Formula; Space group; System; Functional; Result; measured
RbKCo2F8; Pmmn; -; r²SCAN; maximum local spin moment 3.190 μ_B; -
CrSBr; Pmmn; -0.8% [001] uniaxial strain; rev-vdW-DF2; "maximum local spin moment 2.885 μ_B; strain energy 0.166 meV atom⁻¹; uniaxial tensile stress (negative in compression) -0.177 GPa"; unstrained CrSBr (orthorhombic FeOCl-type, Pmmn): ordered moment 3.09 μB (for Cr, 1.8 K, neutron powder diffraction)
IrMn₄Si₇; I-4m2; -; PBE; maximum local spin moment 1.610 μ_B; -
Mn₂SeTe; P-6m2; -; PW91; maximum local spin moment 3.894 μ_B; -
CuWO4; P-1; +1.5% biaxial strain in the (010) plane; PBE; "maximum local spin moment 0.608 μ_B; strain energy 2.149 meV atom⁻¹; average in-plane stress (tensile positive) 2.177 GPa"; unstrained CuWO4 (triclinic cuproscheelite, P-1): ordered moment 0.67 μB (for Cu)
NiLiPO₄; R-3; -; PBEsol; maximum local spin moment 1.590 μ_B; NiLiPO4 (olivine, Pnma): ordered moment 2.2 μB (for Ni)
HfNbTi2O8; Pm; +3.6% shear strain between [100] and [010]; RPBE; maximum local spin moment 0.301 μ_B; -
CdCl2-type NiCl₂; -; (0001) in-plane biaxial strain of +2%, no out-of-plane cell relaxation; HSE06; maximum local spin moment 1.647 μ_B; unstrained NiCl2 (R-3m): ordered moment 2.11 μB (for Ni)